orthorhombic InGaAl2N4 (Pmm2), neutral V_Ga defect, supercell size: 32 atoms, reference: pure elements; PBE+D3 (remark: doubtful: it includes the strain energy of another functional's geometry); defect formation energy 7.16 eV
rhombohedral ordered Hg0.5Zn0.5S (R3m); GLLB-SC; theoretical E_g (direct) 1.235 eV
tetragonal Pb2HfTiO6 (I4mm); GGA-PBE (remark: doubtful: the cell and its end members may not have kept one structure); energy relative to the composition-weighted average of PbTiO3 and PbHfO3 in their P4mm forms 17.31 meV per atom
Zr3GeO8 (I-42m); MACE-MPA-0+D3(BJ) (machine-learned potential); cell volume per atom 11.2 A^3/atom; vs experiment: volume 10.91 Å³/atom (diffraction)
cubic ordered Mg0.75Zn0.25O (P-43m); GGA-PBEsol; Hill shear modulus 44.07 GPa; isotropic Young's modulus in the Voigt–Reuss–Hill (VRH) scheme 118.3 GPa; energy relative to the composition-weighted average of ZnO and MgO in their F-43m forms -9.494 meV per atom
Si4GeC3 (P-43m), B substituting for Ge, 1 in 4; r2SCAN meta-GGA; unit cell dimension a 4.602 angstrom; mean distance between the dopant and its 4 nearest neighbours 1.918 angstrom; change in cell volume per atom -3.701 %
(110) tetragonal Mo2Co2Ni surface (I4/mmm), t_film = 3.7 Å; DFT-LDA; workfunction 4.44 eV
(110) tetragonal Fe3Co2Ni surface (P4/mmm), t_film = 8.1 Å; GGA-PBEsol; magnetization M 2.11 μB per atom